Calculated properties

| Compound | Symmetry | Case | Functional | Remark | Result | lab value |
|---|---|---|---|---|---|---|
| Ni$_{2}$Ga$_{2}$O$_{5}$ | P4/mmm, tetragonal | - | r2SCAN+U | the magnetic order is undecided | net magnetic moment μ 0.00 Bohr magnetons per atom | - |
| La$_{3}$ScGe$_{3}$ | Cmce, orthorhombic | - | r²SCAN | - | ρ$_{calc}$ 5.95 g/cm^3; ΔE vs. competing phases 62 meV/atom; cohesive energy 4.83 eV/atom; electronic DOS g(E$_{F}$) 0.37 per eV per atom | - |
| Zn$_{4}$B$_{6}$O$_{13}$ | I$\bar{4}$3m, cubic | - | HSE | - | ΔH$_{f}$ -2.24 eV/atom | - |
| chalcopyrite CuGaS$_{2}$ | - | light: 520, lifetime: 1, gap: HSE06, bands: semilocal | a photovoltaic cell's simulation (drift-diffusion, with HSE06's gap and AMSET on r2SCAN's bands) | - | power conversion efficiency under 520 nm laser illumination 59.2 %; Voc (520 nm laser) 1.68 V; short-circuit current per unit incident power under 520 nm laser illumination 412 mA/W; PV cell fill factor under monochromatic laser light at 520 nm 85 % | - |
| ZnTe | P4/nmm | - | r2SCAN+rVV10 | - | ΔH$_{f}$ -0.39 eV/atom | ZnTe (F-43m): formation enthalpy = -28.5 kcal/mol, or -0.618 eV/atom (298 K) |
| Ru$_{2}$WO$_{6}$ | I4$_{1}$/amd, tetragonal | - | r²SCAN | - | mean atomic volume 14.4 Å^3/atom | - |
| CaMgPb | Pnma, orthorhombic | - | r²SCAN | - | mean atomic volume 27.6 Å^3/atom | - |
| Fe$_{3}$Ni(112) | P4/mmm, tetragonal | - | r²SCAN | - | work function 4.23 eV | - |
| GeS2 | I-4 | - | r2SCAN+rVV10 | - | mean atomic volume 33.1 Å^3/atom | GeS2 (I-42d): volume = 22.88 Å³/atom (diffraction) |
| KBa$_{2}$Be$_{2}$(BC$_{4}$O$_{12}$)(CO$_{3}$)$_{2}$ | C2, monoclinic | - | HSE | - | HSE06 Young's modulus 54 GPa; shear elastic modulus 21 GPa; bulk modulus B 40 GPa; minimum single-crystal shear modulus G$_{min}$ 8.0 GPa; fraction of the volume contraction along the least compressible direction -15.2 % | - |
| Pt$_{3}$CTe | Pc, monoclinic | - | r2SCAN+rVV10 | - | ρ$_{calc}$ 13.73 g/cm^3; ΔE vs. competing phases 77 meV/atom; cohesive energy 5.79 eV/atom; electronic DOS g(E$_{F}$) 0.63 per eV per atom | - |
| Cr$_{7}$Ge | Pmma, orthorhombic | - | r²SCAN | - | net magnetic moment μ 0.00 Bohr magnetons per atom | - |
| NbFe$_{2}$Au$_{7}$ | P4/nmm, tetragonal | - | r²SCAN | - | ρ$_{calc}$ 16.05 g/cm^3; ΔE vs. competing phases 4 meV/atom; cohesive energy 4.02 eV/atom; electronic DOS g(E$_{F}$) 0.45 per eV per atom | - |
| Mn$_{3}$CoGa$_{2}$ | Cmmm, orthorhombic | - | r²SCAN | - | largest site-resolved magnetic moment 3.58 μ_B; magnetization 1.76 T; magnitude of the spin polarisation P at the Fermi energy 8 %; lowest energy among non-FM spin configurations, referenced to FM 43.1 meV per magnetic atom | - |
| SrCa4Si2 | I4/mmm | - | r²SCAN | - | net magnetic moment μ 0.00 Bohr magnetons per atom | - |
| Ag$_{2}$RuCO$_{2}$F$_{6}$ | P$\bar{1}$, triclinic | - | HSE | - | calculated minimum direct band gap 2.35 eV | - |
| Fe$_{3}$GeTe$_{2}$ | P6$_{3}$/mmc, hexagonal | - | r2SCAN+rVV10 | - | net magnetic moment μ 1.16 Bohr magnetons per atom | saturation moment per atom = 0.7391 μB (2 K, vibrating-sample magnetometry) |
| Mo$_{2}$Mn$_{2}$ZnAl$_{2}$B$_{2}$ | Cmmm, orthorhombic | - | r²SCAN | - | ρ$_{calc}$ 6.61 g/cm^3; ΔE vs. competing phases 52 meV/atom; cohesive energy 4.65 eV/atom; electronic DOS g(E$_{F}$) 0.24 per eV per atom | - |
| LiHg$_{2}$GaS$_{4}$(103) | I$\bar{4}$, tetragonal | - | r2SCAN+rVV10 | - | surface formation energy 0.55 J/m^2 | - |
| Mn$_{4}$SiB$_{2}$(061) | Cmmm, orthorhombic | - | r²SCAN | - | surface formation energy 1.97 J/m^2 | - |
| ordered NiHf$_{0.5}$Zr$_{0.5}$S$_{3}$ | P$\bar{3}$m1, trigonal | - | r2SCAN+rVV10 | - | ρ$_{calc}$ 5.18 g/cm^3; ΔE vs. competing phases 63 meV/atom; cohesive energy 5.31 eV/atom; electronic DOS g(E$_{F}$) 0.19 per eV per atom | - |
| NaCuMnGeO$_{4}$ | Pc, monoclinic | - | G₀W₀@HSE06 | - | minimum direct quasiparticle gap within a single spin channel (G_0W_0, HSE06 starting point) 2.13 eV; CBM spin splitting ΔE$_{CBM}$ (G₀W₀/HSE06) 0.32 eV; E$_{g}$ (G0W0/HSE06) 2.07 eV; VBM exchange splitting ΔE$_{ex}$ (G₀W₀/HSE06) 0.06 eV | - |
| LaFeSi$_{2}$ | Cmcm, orthorhombic | - | r²SCAN | - | net magnetic moment μ 0.00 Bohr magnetons per atom | - |
| rock-salt CaS | Fm-3m | - | diffusion Monte Carlo on cohesion (with LDA's fixed nodes) | - | atomisation energy per atom calculated with diffusion QMC 4.83 eV/atom | cohesive energy = 925 kJ/mol (heats of formation) |